Task: estimate the PBEsol result for Au2InSn2 in P63/mmc.
Answer: cell volume per atom 23.4 Å^3/atom

Q: What does HISS give for Zn2HfSiO6 in R3, #146?
A: The cell volume per atom is 9.8 Å^3/atom.

Task: estimate the r²SCAN result for ordered Ba0.5Sr0.5Ga2 in P2/m, #10.
Answer: cell volume per atom 27.3 Å^3/atom

Task: estimate the r2SCAN+rVV10 result for Ta8Co in I4/mmm, #139 ((001) in-plane biaxial strain of -1%).
Answer: cell volume per atom 16.8 Å^3/atom

Q: What does r²SCAN give for MgIn2SiN4 in I-42m?
A: The cell volume per atom is 12.9 Å^3/atom.

Task: estimate the LDA result for ZnAl2SnN4 in Pm, #6.
Answer: cell volume per atom 11.6 Å^3/atom

Task: estimate the SevenNet-l3i5 (machine-learned potential) result for DyCu2Si2 in I4/mmm, #139 (+2% [001] uniaxial strain).
Answer: cell volume per atom 15.8 Å^3/atom

Q: What does MACE-MPA-0 (machine-learned potential) give for Cr3Ge in P63/mmc?
A: The cell volume per atom is 12.1 Å^3/atom.

Q: What does MACE-MPA-0 (machine-learned potential) give for ordered Sr0.5Ca0.5HfO3 in I-42m, #121?
A: The cell volume per atom is 13.5 Å^3/atom.

Task: estimate the r2SCAN+D3(BJ) result for CH2ClI in Pna2_1, #33 ((001) in-plane biaxial strain of -0.5%).
Answer: cell volume per atom 19.7 Å^3/atom
In the lab, unstrained CH2ClI (Pna21) shows a volume of 20.71 Å³/atom (180 K, diffraction).

Q: What does PBEsol give for La2NiPtGa4Al8 in I4/mmm, #139?
A: The cell volume per atom is 18.1 Å^3/atom.

Task: estimate the PET-OMAD-S (machine-learned potential) result for Hf4ZrRh in P4/mmm, #123 (+0.5% [001] uniaxial strain).
Answer: cell volume per atom 20.1 Å^3/atom

Q: What does r²SCAN give for Na6CrFeSi2C2O14 in Pm, #6 (remark: not the ground state)?
A: The cell volume per atom is 11.5 Å^3/atom.

Q: What does PET-OMat-S (machine-learned potential) give for TiAl3-type Pd3In?
A: The cell volume per atom is 16.4 Å^3/atom.

Task: estimate the HSE06 result for Nb4Li3 in P6/mmm, #191.
Answer: cell volume per atom 16.7 Å^3/atom

Task: estimate the PBEsol result for Hf3IrPdIn3 in P-6, #174 ((11-20) in-plane biaxial strain of +1%).
Answer: cell volume per atom 19.7 Å^3/atom

Q: What does r²SCAN give for In6AlSb7 in R3m, #160?
A: The cell volume per atom is 34.4 Å^3/atom.

Q: What does PET-MAD-S 1.6 (machine-learned potential) give for cubic potassium hexabromostannate in Fm-3m, #225?
A: The cell volume per atom is 33.1 Å^3/atom.

Q: What does PET-OMat-S (machine-learned potential) give for Pt3In in I4/mmm?
A: The cell volume per atom is 16.7 Å^3/atom.
Experiment gives Pt3In (Pm-3m) a volume of 15.86 Å³/atom (diffraction).

Task: estimate the r²SCAN result for Cs2CuNiCl6 in P-3m1, #164.
Answer: cell volume per atom 26.8 Å^3/atom

Q: What does HSE06+D3 give for C4H12F4O2Se2Sn2 in P-1 (-1.2% uniaxial strain along [100])?
A: The cell volume per atom is 12.2 Å^3/atom.

Q: What does PBEsol give for Ca2ZnWO6 in Fm-3m?
A: The cell volume per atom is 12.0 Å^3/atom.

Task: estimate the PET-OMAD-S+D3(BJ) (machine-learned potential) result for In5GaSb6 in P3m1 (at 2 GPa).
Answer: cell volume per atom 31.1 Å^3/atom

Task: estimate the HISS+SOC result for Pt2AuTe6 in P-31m, #162.
Answer: cell volume per atom 25.5 Å^3/atom